DFT results

[GFN1-xTB (tight binding)] GaIn2AlP4 (Pm): volume per atom = 23.8 Å3/atom
[EAM (force field)] W3Fe (110) surface (Fm-3m), d_slab = 8.7 Å: surface energy γ = 2.48 J/m^2
[GGA-PBEsol] ZnTiTe4 (100) surface (P2/m), d_slab = 5.9 Å: mean density of states in a window of roughly ±0.2 eV centred on EF = 0.357 states/eV per atom
[rSCAN] HgCd2S2Se (P3m1), (11-20) surface, 8.4 Å film (remark: doubtful: it includes the strain energy of another functional's geometry): surface energy γ = 0.33 J/m^2
[LDA (VWN)] SnLa3 (111) surface (Pm-3m), d_slab = 8.7 Å (remark: doubtful: it includes the strain energy of another functional's geometry): surface energy γ = 0.95 J/m^2
[GGA-PBE] InSc2YN4 (I-4m2), neutral Y on the Sc site (YSc) (site 2 of 2), biaxially strained by +2.25% in the (001) plane, cell of 32 atoms: computed largest spacing between adjacent energy levels near the Fermi level = 0.599 eV, computed energy of the lowest unoccupied state relative to the highest occupied state = 0.599 eV
[MS2] GaIn2ScO6 (R3) (remark: doubtful: it includes the strain energy of another functional's geometry): formation energy referenced to the R3 phases of ScIn3O6 and ScGa3O6 = 13.48 meV per atom
[HSE06@PBE] K2ClBr (11-20) surface (R-3m), d_slab = 6.8 Å: ionization potential = 6.42 eV
[DFT-LDA] bismuth oxyselenide (101) surface (I4/mmm), d_slab = 11.1 Å: ionization potential = 4.73 eV; vs measured: Bi2O2Se (I4/mmm): ionisation energy = 5.1 eV (n-type, valence band level)
[PET-OMat-S (machine-learned potential)] Al2TiRu3 (P-3m1): bulk modulus B0 = 199 GPa
[r²SCAN] AgLiCl2 (R-3m), (10-10) surface, 7.5 Å film: EA = 3.83 eV
[GGA-PBEsol] GaCuSeTe (010) surface (Cc), d_slab = 12.3 Å: computed band gap = 0.90 eV; vs measured: GaCuSeTe (I-42d): band gap = 1.5 eV (film, optical transmittance and reflectance)
[GGA-PBE] FeB, (001) film, about 7 Å thick, with P for the outermost B: mean density of states in a window of roughly ±0.2 eV centred on EF = 0.688 states/eV per atom, spin polarisation of the electronic states near the Fermi level = -33.31 %, maximum local spin moment = 1.533 μB
[SevenNet-0 (machine-learned potential)] alpha-lithium gallate (11-20) surface, d_slab = 5.8 Å: surface energy γ = 1.30 J/m^2
[GGA-PBEsol] Hg2CuTi-type CoMn2Ge (remark: doubtful): mean density of states in a window of roughly ±0.4 eV centred on EF = 0.781 states/eV per atom, spin polarisation of the electronic states near the Fermi level = 63.20 %, maximum local spin moment = 2.611 μB
[optB86b-vdW] Nb2TiTaO8 (Pmmm): magnetic moment per atom = 0.06 μB/atom
[WC] AlBP2 (010) surface (Cm), d_slab = 8.3 Å: work function φ = 5.04 eV
[GGA-PBEsol] In4Al2Ga6As3Sb9 (Cm): volume per atom = 29.0 Å3/atom
[r2SCAN+rVV10] 1T-tin diselenide (P-3m1), two-dimensional (2D) nanosheet, 2-layer stack: computed band gap = 0.92 eV; vs measured: bulk SnSe2 (1T layered hexagonal (trigonal), P-3m1): band gap = 1.0 eV (optical absorption)
[GGA-PBEsol] Ga3In3S3TeSe2, two-dimensional (2D) nanosheet (remark: doubtful): EA = 3.78 eV
[rev-vdW-DF2] NbMoSe4 (P-6m2), Sb substituting for Se (next to 3 Mo), 25% Sb: mean density of states in a window of roughly ±0.4 eV centred on EF = 0.763 states/eV per atom
[DFT-LDA] Zr2Rh (I4/mcm): mean density of states in a window of roughly ±0.2 eV centred on EF = 1.372 states/eV per atom
[GGA-PBE] diamond cubic Si (Fd-3m), (111) surface, 12.6 Å film, hydrogen-capped: surface formation energy with respect to the bulk and H2 molecules = 0.115 J/m^2
[GGA-PBE] GeSiCSn (P3m1), (11-20) surface, 3.7 Å film: EA = 3.98 eV